Benchmark for C6H5N2Cl (P-1)

Volume. Calculations give 11.4 Å³/atom with r²SCAN+D3(BJ)-ATM, 11.18 Å³/atom with r²SCAN+rVV10, 11.42 Å³/atom with r²SCAN+D4, 10.49 Å³/atom with DFT (LDA), 11.66 Å³/atom with HSE06+D3, 11.32 Å³/atom with rVV10, 11.44 Å³/atom with PET-MAD-S 1.6+D3(BJ) (machine-learned potential), 11.3 Å³/atom with r²SCAN+D3(BJ) and 11.49 Å³/atom with PET-OMat-S+D3(BJ) (machine-learned potential). In the lab it is 12.61 Å³/atom (123 K, diffraction).